crystal & symmetry & system & theory & remark & result & observed \\
\hline
RbKC2O2 & Cmcm & -3% uniaxial strain along [010] & r2SCAN meta-GGA & - & energy relative to the unstrained cell 5.352 meV/atom; uniaxial stress, positive in tension -3.187 GPa & - \\
MoW$_4$Ta$_2$ & R-3m, rhombohedral & uniaxially strained by +2.4% along [0001] & r2SCAN meta-GGA & - & volume 16.6 Å³/atom & - \\
Al$_2$PtCo$_3$Cu$_2$ & Pmmm, orthorhombic & keeping the Ir$_2$Co$_3$PtAl$_2$ lattice & r2SCAN meta-GGA & - & mean distance to the nearest neighbour 2.583 Å; mean distance from the Cu site to its 12 nearest neighbours 2.652 Å & - \\
ZnMg$_4$SeTe$_4$ & Cm, monoclinic & biaxially strained by +2.25% in the (001) plane, cell otherwise fixed & DD-r2SCANH & - & calculated band gap 3.27 eV & - \\
Fe6CoPt2Ru & P4mm & - & SevenNet-0 (machine-learned potential) & - & bulk modulus 181 GPa & - \\
RhV$_3$Ti$_2$ & R-3m, rhombohedral & - & DFT (PBEsol) & without LO-TO splitting & top optical phonon 399 cm-1 & - \\
Pt$_7$Fe$_2$ & P-31m, trigonal & uniaxially strained by +1% along [0001] & WC & - & density of states within about 0.2 eV of the Fermi level 0.899 states/eV per atom; spin polarisation near the Fermi level -23.05 %; largest spin moment on one atom 3.189 μB & - \\
caesium lead triiodide & Cmcm, orthorhombic & (001) biaxial strain, ε = +0.8% & WC & - & volume 44.6 Å³/atom & unstrained CsPbI3 (Pnma): volume 44.39 Å³/atom (293 K, diffraction) \\
C4H16Cl6N2Pt & Immm & - & r2SCAN+D3(BJ) & doubtful & hole mass (harmonic mean over directions) 4.677 m_e & - \\
Ni7Sn & Fm-3m & - & PET-OMat-S (machine-learned potential) & - & energy of formation -0.03 eV/atom & - \\
CrBiF$_6$ & R-3, rhombohedral & - & PBEsol+DMFT & - & largest lasting moment of a d shell in the paramagnet 2.939 μB; largest instantaneous moment of a d shell 3.022 μB & - \\
Ta$_6$Te & C2/c, monoclinic & - & r2SCAN meta-GGA & - & mean distance from the Te site to its 7 nearest neighbours 2.812 Å & - \\
GdKTe$_4$ & P4/nbm, tetragonal & - & r2SCANh & - & net moment 1.17 μB/atom & - \\
Re$_3$Ge & I4/mmm, tetragonal & - & vdW-DF-cx & doubtful: it includes the strain energy of another functional's geometry & energy of formation 0.38 eV/atom & - \\
CoMoV$_3$Ti$_3$ & R3, rhombohedral & - & HSE06 hybrid DFT & - & calculated band gap 0.00 eV & - \\
C2N2S & Cmce & - & HSE06+BSE & - & binding energy of the lowest direct exciton 2.545 eV; energy of the lowest bright exciton 3.975 eV; reflectance at 589 nm 7.527 %; refractive index at 589 nm 1.756 & - \\
CuNiCoNb & Pmmm, orthorhombic & - & HSE06 hybrid DFT & - & energy of formation 0.23 eV/atom & - \\
fcc argon & Fm-3m, cubic & pressurized to 8 GPa & DFT-LDA & - & calculated band gap 9.33 eV & Ar (Fm-3m) at ambient pressure: band gap 14.2 eV (exciton series limit in absorption and reflection) \\
silver bismuth ditelluride & R-3m, rhombohedral & starting from the R-3m structure & PET-OMAD-S (machine-learned potential) & - & energy of formation -0.14 eV/atom & - \\
VReS₄ & No. 8 & at 4 GPa & HSE06+D3(BJ) & - & calculated band gap 0.00 eV & - \\
Ag3Sn2 & C2/m & - & DFT (PBEsol) & - & lowest optical phonon at the zone centre (negative if imaginary) -36.25 cm⁻¹ & - \\
Cd3Zn4SSe6 & Cm & +1.5% uniaxial strain along [010], other dimensions held & BEEF-vdW & - & calculated smallest direct gap 0.918 eV & - \\
Mg2ZrCrN4 & P2/m & - & PET-OMat-S (machine-learned potential) & - & lowest optical phonon at the zone centre (negative if imaginary) -88.18 cm⁻¹ & - \\
PbGe$_3$ & P-4m2, tetragonal & - & HSE06 hybrid DFT & doubtful: it includes the strain energy of another functional's geometry & energy of formation 0.19 eV/atom & - \\
Sc5SeO4 & R-3m & - & optB88-vdW & - & calculated band gap 0.00 eV & - \\
CsMnRuO6 & P-31m & - & HSE06 hybrid DFT & doubtful & net moment 0.17 μB/atom & - \\
Ga$_4$InHgSe$_8$ & P-42m, tetragonal & - & PET-OMAD-S (machine-learned potential) & - & elastic constant C44 23.00 GPa; Poisson's ratio (Hill average) 0.268; longitudinal speed of sound in a polycrystal 3.306 km/s; transverse speed of sound in a polycrystal 1.862 km/s; elastic Debye temperature 209.8 K & - \\
Mo$_2$ZrS$_8$ & P-3m1, trigonal & - & rev-vdW-DF2 & - & energy of formation -0.60 eV/atom & - \\
ZrNbGaC & P3m1 & P3m1 order with 33% unlike pairs & SG4 & doubtful: it includes the strain energy of another functional's geometry & energy of formation -0.73 eV/atom & - \\
MnHg3Se4 & P-43m & no spin & MS-PBEl & - & calculated band gap 0.00 eV & - \\
CIN & Pmmn, orthorhombic & - & HSE06+D3 & - & calculated band gap 5.45 eV & - \\
GeSi$_5$ & P-3m1, trigonal & uniaxially strained by -2% along [0001] & DFT (PBEsol) & - & volume 20.3 Å³/atom & - \\